{"formula": "ZrMoTe4", "sg": "P2/m", "xc": "r2SCAN+rVV10", "volume per atom [Å^3/atom]": 28.6}
{"formula": "Y2O3", "sg": "Pbcn, orthorhombic", "xc": "r2SCAN meta-GGA", "bulk elastic modulus [GPa]": 157, "experiment": "Y2O3 (C-type cubic bixbyite, Ia-3): bulk modulus = 147 GPa (powder, high-pressure XRD)"}
{"formula": "MgBa", "sg": "Pm-3m, cubic", "xc": "r2SCAN meta-GGA", "volume per atom [Å^3/atom]": 42.0}
{"formula": "Zn2SeCl2", "sg": "I-4m2, tetragonal", "xc": "HSE06 hybrid DFT", "calculated smallest direct gap [eV]": 3.65}